## SrCdClF3 (P4/nmm)
r2SCAN meta-GGA results
cell volume per atom: 16.2 Å³/atom

## Ta-doped WSe2 (10^20.65 cm⁻³) grown at 500 °C with an anion share of 0.6
VASP (PBEsol with hybrid band edges) results
log₁₀ of the free-hole density nh in cm⁻³: 20.65
acceptor binding energy: 0.158 eV
chemical potential excess over saturation: 0.215 eV

## MgCu2-type SrAl2
DFT (PBE) results
formation enthalpy: -0.26 eV/atom

## LuPaO4 (P4/mmm), ion: Cu, by: interstitial
the learned potential PET-MAD (on structures that it relaxed and DFT didn't) results
Cu interstitial migration energy Em (machine learning interatomic potential): 2.14 eV
Em (Cu_i, 3D, MLIP): 2.14 eV

## CsLi4GaO4 (C2)
r2SCAN meta-GGA results
net magnetization: 0.00 Bohr magnetons per atom

## Ca2ScTaO6 (P2_1/c)
r2SCAN meta-GGA results
calculated direct band gap: 4.34 eV

## ScAlGe (Cmcm)
r2SCAN meta-GGA results
cell volume per atom: 17.9 Å³/atom

## Li2TiMoO6 (R3)
HSE06 hybrid DFT results
calculated band gap: 3.98 eV

## SmNiGe (Pnma)
r2SCAN meta-GGA results
mass per unit volume: 8.45 g/cm3
density of states at the Fermi energy: 0.718 per eV per atom

## ThCr2Si2-type BaRh2As2 (I4/mmm)
r2SCAN+rVV10 results
formation enthalpy: -0.94 eV/atom

## YPd4Al8 (I4/mmm)
r2SCAN meta-GGA results
formation enthalpy: -0.75 eV/atom

## cassiterite (SnO2)
r2SCAN meta-GGA results
bulk modulus B: 207 GPa
observed: bulk modulus 205 GPa

## KNaO (P4/nmm)
HSE06+D3 results
net magnetization: 0.00 Bohr magnetons per atom

## CdPbSb2P12 (Pnma)
r2SCAN meta-GGA results
net magnetization: 0.00 Bohr magnetons per atom

## SrLaAl4 (P6/mmm)
r2SCAN meta-GGA results
formation enthalpy: -0.40 eV/atom

## SrTi2Al20 (Fd-3m)
r2SCAN meta-GGA results
cell volume per atom: 17.2 Å³/atom

## Zn-doped Ge with a doping level of 10^19.45 cm⁻³ and a growth temperature of 425 °C
Our DFT code (r2SCAN) results
remark: an upper limit
common logarithm of the compensating charge per cubic centimetre: 12

## Y2Os2I (P-6m2), face: (0 0 1)
a learned potential, on slabs that it relaxed and DFT didn't results
weighted surface energy ⟨γ⟩ from the Wulff construction (slabs optimised with an ML potential, not with DFT): 0.73 J m⁻²
area fraction of the dominant facet family in the Wulff shape (MLIP-relaxed slabs, no DFT relaxation): 62 %
Wulff shape flatness (MLIP-relaxed slabs, no DFT relaxation): 3.94
equilibrium morphology elongation (slabs optimised with an ML potential, not with DFT): 1
sphericity Ψ of the Wulff construction from slabs optimized with a machine-learned interatomic potential and not with DFT: 0.71
relative area of the {001} form in the equilibrium morphology (slabs optimised with a machine-learning force field, not by DFT): 62 %

## beryllium-doped c-BN grown at 1000 °C (anion share 0.1) with a doping level of 10^17.1 cm⁻³
VASP (PBEsol) results
acceptor binding energy: 0.174 eV

## Na4Sn2Si3O12 (R-3c)
r2SCAN meta-GGA results
formation enthalpy: -2.44 eV/atom

## RbCu2I3 (Cmcm)
r2SCAN+rVV10 results
mass per unit volume: 4.97 g/cm3
formation energy with respect to competing phases: 12 meV atom⁻¹
crystal binding energy relative to isolated atoms: 2.93 eV/atom

## RaZnOSe (Cmcm)
r2SCAN meta-GGA results
high-frequency dielectric constant ε∞ (r2SCAN): 5.15

## Li2CuSn (F-43m)
r2SCAN meta-GGA results
cell volume per atom: 15.3 Å³/atom
observed: volume 15.49 Å³/atom (diffraction)

## CsPt2 (P6/mmm)
DFT (PBEsol) results
mass per unit volume: 9.87 g/cm3
density of states at the Fermi energy: 1.48 per eV per atom